| crystal | space group | system | experimental value | functional | total magnetic moment per atom [μB per atom] |
|---|---|---|---|---|---|
| CoTi2O4 | Fd-3m | in the CoCr2O4 lattice | - | PBEsol | 0.21 |
| Cr3Hf2ZrN6 | Amm2 | - | - | PBEsol | 0.64 |
| NdZn2Si2 | I4/mmm | at a pressure of 8 GPa | - | r²SCAN | 0.68 |
| HfVN2 | Imm2 | on the lattice of NbVN2 | - | revPBE | 0.20 |
| PbV3O4F6 | Fm-3m | - | - | PBE+U | 0.21 |
| manganous chloride (MnCl2) | C2/m | [010], [100] shear strain component = +1.5% | - | LDA+U | 0.00 |
| Mn2Ir4HgGe | R-3m | +3% biaxial strain in the (0001) plane | - | LDA | 1.01 |
| cubic BaFeO3 | Pm-3m | +1% biaxial strain in the (001) plane | unstrained BaFeO3 (cubic perovskite, Pm-3m): saturation moment per atom 0.7 μB (powder, in a saturating field, magnetisation) | PW91 | 0.70 |